Formula & Symmetry & System & experimental value & Theory & Result \\
\hline
monoclinic CsPbLuF$_6$ & #12 & - & - & DFT-PBE & energy of formation -3.16 eV per atom \\
monoclinic CsPSO$_6$ & #11 & - & - & DFT (r2SCAN) & computed least direct gap 5.78 eV \\
orthorhombic NiPdAs & #44 & spin-paired calculation & NiPdAs (majakite): density = 10.5 g/cm³ (calculated from cell, X-ray) & DFT (r2SCAN) & density 9.38 g/cm³; cohesive energy 4.22 eV/atom; states at Fermi level 0.378 per eV per atom \\
tetragonal ordered Hf$_{0.5}$Zr$_{0.5}$O$_2$ & #115 & - & - & hybrid DFT (HSE06) & volume 11.1 Å³ per atom \\
monoclinic Na$_2$MnSiO$_4$ & #7 & - & - & DFT-PBE & largest atomic moment 3.89 μB; magnetisation 0.00 T; lead of parallel spins over the best other order -5 meV per magnetic atom \\
TiTc & Pm-3m & - & - & the RPA on formation and cohesion (on PBE's orbitals) & formation energy by the RPA -0.46 eV per atom; cohesive energy by the RPA 6.10 eV per atom \\
orthorhombic LiMgFeH$_7$ & #20 & - & - & DFT (r2SCAN) & volume 6.8 Å³ per atom \\
Mg2TeS & I-42d & - & - & DFT (r2SCAN) & electronic permittivity by r2SCAN 4.52 \\
tetragonal BiOBr & #129 & - & - & DD-RSH-CAM with spin-orbit coupling & computed excess of the least direct gap over the band gap by DD-RSH-CAM 0.32 eV \\
monoclinic Na$_2$MgSe$_2$ & #14 & - & - & r2SCAN+rVV10 & net moment 0.00 μB per atom \\
trigonal ordered ZrSe$_{0.5}$S$_{1.5}$ & #164 & - & - & r2SCAN+rVV10 & volume 23.6 Å³ per atom \\
Cs2NaOsO6 & Fmm2 & - & - & DFT (r2SCAN) & computed band gap 1.25 eV \\
cubic Na$_2$AuAs & #216 & - & - & DFT (r2SCAN) & volume 19.0 Å³ per atom \\
MgCrO4 & Cmcm & - & - & DFT-PBE & net moment 0.00 μB per atom \\
cubic U$_4$Ga$_7$Al$_6$ & #229 & - & - & DFT-PBE & energy above competing phases 18 meV/atom \\
rhombohedral Li$_3$Sc$_3$Nb$_2$C$_4$ & #166 & - & - & DFT (r2SCAN) & shear modulus 38 GPa; Young's modulus 94 GPa \\
orthorhombic TlAs & #19 & - & - & r2SCAN+rVV10 & net moment 0.00 μB per atom \\
monoclinic CaNiF$_5$ & #15 & - & - & DFT-PBE & density 3.24 g/cm³; energy above competing phases -20 meV/atom; cohesive energy 4.39 eV/atom \\
hexagonal TiMnGe & #189 & - & - & DFT (r2SCAN) & largest atomic moment 3.38 μB; magnetisation 0.66 T; size of the spin polarisation at Fermi level 21 %; lead of parallel spins over the best other order 59 meV per magnetic atom \\
Ba2Ag2BiSb & P-6m2 & - & - & hybrid DFT (HSE06) & computed least direct gap 0.35 eV; density 6.94 g/cm³; energy above competing phases 4 meV/atom \\
CaCuN & Pmmm & - & - & DFT (r2SCAN) & volume 15.2 Å³ per atom \\
hexagonal EuCdSi & #194 & - & - & DFT (r2SCAN) & largest atomic moment 6.86 μB; magnetisation 1.11 T; size of the spin polarisation at Fermi level 94 %; lead of parallel spins over the best other order 14 meV per magnetic atom \\
orthorhombic LiMn$_2$Zn$_2$P$_3$ & #44 & - & - & r2SCAN+rVV10 & volume 16.9 Å³ per atom \\
orthorhombic Na$_2$MgF$_4$ & #55 & - & - & DFT (r2SCAN) & energy of formation -3.34 eV per atom \\
monoclinic BaC$_2$O$_4$·H$_2$O & #12 & - & volume = 11.55 Å³/atom (293 K, diffraction) & DFT-PBE & volume 12.2 Å³ per atom \\
monoclinic RbFe(SeO$_4$)$_2$ & #12 & - & - & DFT (r2SCAN) & energy of formation -1.11 eV per atom \\
monoclinic KCaScS$_3$ & #11 & - & - & r2SCAN+rVV10 & cohesive energy 4.84 eV/atom \\
USb2O6 & C2/m & - & - & DFT (r2SCAN) & density 6.96 g/cm³; energy above competing phases 10 meV/atom; cohesive energy 5.32 eV/atom \\
monoclinic LiFeSiO$_4$ & #7 & - & - & r2SCAN+U & computed least direct gap 3.33 eV \\
monoclinic BaCuFeO$_3$ & #15 & - & - & DFT (r2SCAN) & volume 15.0 Å³ per atom \\
rhombohedral SrSO$_3$ & #160 & - & SrSO3 (orthorhombic): density = 3.9 g/cm³ & r2SCAN+rVV10 & density 3.79 g/cm³; cohesive energy 4.98 eV/atom \\
orthorhombic BiCuTeBr$_2$ & #62 & - & - & HSEsol & volume 27.2 Å³ per atom \\